Calculations on Pb5C4Ge in I-4m2 (+0.5% biaxial strain parallel to (001)) with r²SCAN yield a strain normal to the (001) plane of -0.485 %. Calculations on Fe2MgO3 in Immm with LDA yield a net moment of 1.3 μB/atom. With r²SCAN, we obtain for Ca2N2F in C2/c (+2% equibiaxial strain in (001), other strain components zero) a lowest optical phonon at the zone centre (negative if imaginary) of 142.3 cm⁻¹. With r²SCAN, we obtain for ZnGeN2 in R-3m (+1% biaxial strain parallel to (10-10)) a volume of 10 Å³/atom. Measurements on unstrained ZnGeN2 (Pna21) find a volume of 11.40 Å³/atom (diffraction).